{"formula": "trigonal SrCa2Sb2", "sg": "P-3m1", "xc": "r2SCAN", "mean electron mass [m_e]": 0.60}
{"formula": "monoclinic Ge5C3", "sg": "Cm", "xc": "optB88-vdW", "remark": "doubtful: it includes the strain energy of another functional's geometry", "energy of formation [eV/atom]": 0.64}
{"formula": "tetragonal ordered Mg0.2Cd0.8Se", "sg": "I-4m2", "xc": "WC", "energy of formation [eV/atom]": -0.69}
{"formula": "TaMo5", "sg": "Cmmm", "case": "+2% biaxial strain in the (001) plane", "xc": "HSE06", "calculated band gap [eV]": 0.00}
{"formula": "hexagonal ZnMoN2", "sg": "P63mc", "case": "ε_biax = +3% in the (10-10) plane", "xc": "HSE06", "remark": "doubtful", "calculated smallest direct gap [eV]": 1.711}
{"formula": "PtNi2Ga", "sg": "P4/mmm", "xc": "LDA", "net moment [μB/atom]": 0.13}
{"formula": "cubic CrCo2Al", "sg": "Fm-3m", "xc": "LDA", "net moment [μB/atom]": 0.75, "experiment": "saturation moment per atom = 0.375 μB (L2_1, polycrystal, annealed 1200 K, 24 h)"}
{"formula": "L21 ZrPd2In", "xc": "HSE06", "density of states within about 0.2 eV of the Fermi level [states/eV per atom]": 0.549, "mean Fermi velocity [10⁵ m/s]": 4.844}
{"formula": "trigonal MgZr", "sg": "P-3m1", "xc": "TM", "remark": "doubtful", "mean Fermi velocity [10⁵ m/s]": 3.116}
{"formula": "monoclinic TiPt2Se5Te", "sg": "Cm", "case": "at 6 GPa", "xc": "rVV10", "remark": "without LO-TO splitting", "top optical phonon [cm-1]": 309}
{"formula": "hexagonal Zr6RuIn2", "sg": "P-62m", "xc": "r2SCAN", "volume [Å³/atom]": 21.9}
{"formula": "tetragonal HfIr2Cu", "sg": "P4/mmm", "xc": "r2SCAN", "density of states within about 0.2 eV of the Fermi level [states/eV per atom]": 0.803, "mean Fermi velocity [10⁵ m/s]": 3.118}
{"formula": "orthorhombic Ca2AuZn2", "sg": "Immm", "xc": "PBEsol+SOC", "density of states within about 0.2 eV of the Fermi level [states/eV per atom]": 0.592}
{"formula": "tetragonal CaIr2SiGe", "sg": "I4mm", "xc": "SevenNet-l3i5 (machine-learned potential)", "elastic constant C44 [GPa]": 43.99, "Poisson's ratio (Hill average)": 0.323, "longitudinal speed of sound in a polycrystal [km/s]": 4.416, "transverse speed of sound in a polycrystal [km/s]": 2.259, "elastic Debye temperature [K]": 288.7}
{"formula": "orthorhombic TaRh2", "sg": "Cmmm", "case": "ε_biax = +0.8% in the (001) plane", "xc": "PET-OMAD-S (machine-learned potential)", "energy relative to the unstrained cell [meV/atom]": 2.200, "mean in-plane stress, positive in tension [GPa]": 2.968}
{"formula": "tetragonal ordered AlP0.75As0.25", "sg": "I-42m", "case": "uniaxial ε_[001] = +2.4%, ε⊥ = 0", "xc": "DD-r2SCANH", "calculated smallest direct gap [eV]": 2.493}
{"formula": "rhombohedral K2FBr", "sg": "R-3m", "xc": "r2SCAN", "remark": "without LO-TO splitting", "top optical phonon [cm-1]": 181}
{"formula": "monoclinic BaSrAg2S2Se", "sg": "Cm", "case": "at 3 GPa", "xc": "PBEsol", "remark": "doubtful", "static permittivity": 13.0}
{"formula": "monoclinic Gd2Si2O7 (gadolinium pyrosilicate)", "sg": "C2/m", "case": "at 20 GPa", "xc": "r2SCAN", "lowest optical phonon at the zone centre (negative if imaginary) [cm⁻¹]": 47.84}
{"formula": "orthorhombic lanthanum scandate", "sg": "Pnma", "case": "ε_biax = -0.8% in the (001) plane", "xc": "evGW0@PBEsol", "calculated band gap [eV]": 7.17, "experiment": "unstrained LaScO3 (Pnma): band gap = 6.0 eV (onset of optical conductivity)"}
{"formula": "CsKCd2AsP", "sg": "C2/m", "xc": "HISS", "hole mass (harmonic mean over directions) [m_e]": 0.154, "energy of mixing from CsKCd2P2 and CsKCd2As2 in the P-3m1 structure [meV/atom]": 1.540}
{"formula": "monoclinic Ta2W2Mo", "sg": "C2/m", "xc": "vdW-DF-C09", "density of states within about 0.2 eV of the Fermi level [states/eV per atom]": 0.488}
{"formula": "monoclinic Au2Al2Se3Te", "sg": "C2", "case": "at 6 GPa", "xc": "HSE06", "calculated band gap [eV]": 1.85}
{"formula": "monoclinic SnBr2I2", "sg": "C2/c", "xc": "LDA", "mean electron mass [m_e]": 0.48}
{"formula": "tetragonal Mg4Rh4PbSi3", "sg": "I4mm", "xc": "r2SCAN", "remark": "without LO-TO splitting", "top optical phonon [cm-1]": 363}
{"formula": "rhombohedral InGa5P6", "sg": "R3", "xc": "PBEsol", "energy of formation [eV/atom]": -0.36}
{"formula": "BeZn4SeTe4", "sg": "Imm2", "case": "+1% biaxial strain in the (100) plane", "xc": "HSE06", "calculated smallest direct gap [eV]": 2.276}
{"formula": "trigonal Ca2In2S5", "sg": "P-3m1", "case": "ε_biax = +0.8% in the (0001) plane", "xc": "r2SCAN+D3(BJ)", "volume [Å³/atom]": 25.1}
{"formula": "monoclinic YSc3Al4Si4", "sg": "Cm", "xc": "LDA", "remark": "doubtful: it includes the strain energy of another functional's geometry", "energy of formation [eV/atom]": -0.64}
{"formula": "orthorhombic ZrTiNb2N4", "sg": "Pmmm", "case": "cell parameters taken from ZrTiV2N4", "xc": "PBEsol", "density of states within about 0.2 eV of the Fermi level [states/eV per atom]": 0.408}
{"formula": "trigonal Ti2ZrS5Se", "sg": "P3m1", "xc": "rVV10", "remark": "without LO-TO splitting", "top optical phonon [cm-1]": 354}
{"formula": "ZrTiTe4", "sg": "C2/m", "case": "+1.2% uniaxial strain along [100]", "xc": "rVV10", "lowest optical phonon at the zone centre (negative if imaginary) [cm⁻¹]": 47.82}